We ran PBEsol on alpha-Zr2N2S (at 4 GPa) and found that its lowest optical phonon at the zone centre (negative if imaginary) is 165.1 cm⁻¹, its mean lattice thermal conductivity at 300 K is 18.70 W/(m K), its lattice thermal conductivity across the c axis at 300 K is 22.15 W/(m K), its lattice thermal conductivity along the c axis at 300 K is 11.81 W/(m K) and its mean lattice thermal conductivity at 300 K with a single isotope of each element is 19.78 W/(m K). When cadmium telluride (P63/mmc) is calculated with LDA, the density of states within about 0.2 eV of the Fermi level is 0.270 states/eV per atom and the mean Fermi velocity is 4.384 10⁵ m/s. As measured, Os (P63/mmc) at ambient pressure has a Debye temperature of 500 K (compiled low-temperature limit). When hcp osmium (at 1.5 GPa) is calculated with PBEsol, the elastic Debye temperature is 486.9 K. We ran PBEsol on BAlP2 (R3m) and found that its elastic constant C33 is 282.6 GPa, its elastic constant C44 is 61.07 GPa, its Poisson's ratio (Hill average) is 0.227, its Vickers hardness (empirical estimate) is 10.90 GPa, its longitudinal speed of sound in a polycrystal is 8.835 km/s and its transverse speed of sound in a polycrystal is 5.250 km/s. Experimentally, unstrained ZnS (zincblende, F-43m) has a hole mass of 0.59 m_e (300 K). When zinc-blende ZnS (F-43m) (+3% biaxial strain in the (001) plane, other dimensions held) is calculated with PBEsol, the hole mass (harmonic mean over directions) is 0.341 m_e, the energy relative to the unstrained cell is 16.50 meV/atom and the mean in-plane stress, positive in tension is 4.537 GPa. As measured, unstrained GeTe (R3m) has a density of 6.14 g/cm³. As measured, unstrained GeTe (rhombohedral, R3m) has a = 4.156, c = 10.663 Å. We ran PBEsol on α-germanium telluride (+3% biaxial strain in the (11-20) plane) and found that its lattice constant a is 4.241 Å, its lattice constant c is 10.79 Å, its density is 6.069 g/cm³, its mean distance to the nearest neighbour is 2.827 Å, its shortest distance from Ge to its first shell of neighbours is 2.827 Å and its longest distance from Ge to its first shell of neighbours is 3.277 Å. Experimentally, Sr2ZnN2 (I4/mmm) at ambient pressure has a volume of 19.24 Å³/atom (diffraction). When Sr2ZnN2 (I4/mmm) (at 10 GPa) is calculated with PBE+D4, the volume is 17.1 Å³/atom. When Rb (Im-3m) (-1.6% biaxial strain in the (001) plane) is calculated with LDA, the density of states within about 0.2 eV of the Fermi level is 0.891 states/eV per atom and the mean Fermi velocity is 7.059 10⁵ m/s. When quartz (silica) (P3121) (+3.6% uniaxial strain along [0001]) is calculated with non-SCC DFTB (tight binding), the energy relative to the unstrained cell is 3.258 meV/atom and the uniaxial stress, positive in tension is 2.371 GPa. We ran revPBE on NbIr3 (Pm-3m) (on the lattice of HfIr3) (remark: without LO-TO splitting) and found that its highest zone-center phonon frequency is 152 cm-1. When LuRu2Si2 (I4/mmm) is calculated with SevenNet-0 (machine-learned potential), the formation energy is -0.91 eV/atom. We ran PBE on TaV (Pm-3m) and found that its calculated band gap is 0.00 eV.